r2SCAN+rVV10 predicts that W<sub>2</sub>Mo<sub>2</sub>SSe<sub>7</sub> (P3m1) (+1.5% biaxial strain parallel to (0001)) has a computed energy gap of 0.3 eV.
BEEF-vdW gives famatinite-type In<sub>0.75</sub>Ga<sub>0.25</sub>As (+1.5% strain applied along the [001] axis) a computed energy gap of 0.0 eV. In experiments on unstrained In0.75Ga0.25As (alloy, F-43m), the band gap is 0.57 eV (13 K, photoluminescence).
HSE06 predicts that PtNi<sub>7</sub> (P-6m2) (remark: doubtful) has a volume of 12 A^3/atom.
rev-vdW-DF2 gives ZrSnTe<sub>4</sub> (Cmc2<sub>1</sub>) (external pressure of 1.5 GPa) a volume of 30 A^3/atom.